| crystal | symmetry | system | method | magnetic moment [μ_B/atom] | observed |
|---|---|---|---|---|---|
| FeCo | No. 12 | uniaxial strain ∥ [010]: +3% | GGA-PBE | 2.18 | unstrained Fe0.5Co0.5 (Pm-3m): saturation moment per atom 2.42 μB (magnetization) |
| RhCoAl2 | P4/mmm | - | LAK | 0.10 | - |